{"formula": "Sm2MoMn3Ge4 (samarium molybdenum manganese germanide)", "sg": "Pm, monoclinic", "xc": "r²SCAN", "formation energy [eV/atom]": -0.38}
{"formula": "Cs4CuGaTe4", "sg": "P-1", "xc": "r²SCAN+rVV10", "formation energy [eV/atom]": -0.94}
{"formula": "SbO(AsO4)", "sg": "P212121, orthorhombic", "case": "no spin", "xc": "r²SCAN+rVV10", "formation energy [eV/atom]": -1.43}
{"formula": "FeCuSb", "sg": "R3m", "xc": "r²SCAN", "formation energy [eV/atom]": 0.22}
{"formula": "ScGa5As", "sg": "P-1", "xc": "r²SCAN", "formation energy [eV/atom]": -0.36}
{"formula": "Ni4PSe2", "sg": "P-3m1, trigonal", "xc": "r²SCAN+rVV10", "formation energy [eV/atom]": -0.42}
{"formula": "RuO2 (ruthenium oxide)", "sg": "Pa-3, cubic", "case": "no spin", "xc": "r²SCAN", "formation energy [eV/atom]": -1.12, "experimental value": "RuO2 (P42/mnm): formation enthalpy -305.1 kJ/mol (298 K, Kubaschewski thermochemical tables)"}
{"formula": "BiOsO4 (bismuth osmium oxide)", "sg": "Cmcm, orthorhombic", "xc": "HSE", "formation energy [eV/atom]": -1.04}
{"formula": "Pt4Ge (platinum germanide)", "sg": "I41/amd, tetragonal", "xc": "r²SCAN", "formation energy [eV/atom]": -0.24}
{"formula": "ZnSb2Te4", "sg": "P-3m1, trigonal", "xc": "HSEsol", "formation energy [eV/atom]": -0.22}
{"formula": "CaTi2O4 (calcium titanium oxide)", "sg": "Pmmn, orthorhombic", "xc": "r²SCAN+U", "formation energy [eV/atom]": -3.23}
{"formula": "SnMoN (tin molybdenum nitride)", "sg": "P-3, trigonal", "xc": "r²SCAN+rVV10", "formation energy [eV/atom]": -0.25}
{"formula": "NiTe (nickel telluride)", "sg": "P-3m1, trigonal", "xc": "r²SCAN+rVV10", "formation energy [eV/atom]": -0.15, "experimental value": "NiTe (P63/mmc): formation enthalpy -0.197 eV/atom (298 K)"}
{"formula": "zinc-blende SnC", "sg": "F-43m, cubic", "xc": "r²SCAN+rVV10", "formation energy [eV/atom]": 0.71}
{"formula": "Sb2F7", "sg": "P21/m, monoclinic", "xc": "r²SCAN+rVV10", "formation energy [eV/atom]": -2.52}
{"formula": "BiGaO2(CO3)", "sg": "P212121, orthorhombic", "xc": "r²SCAN+rVV10", "formation energy [eV/atom]": -1.64}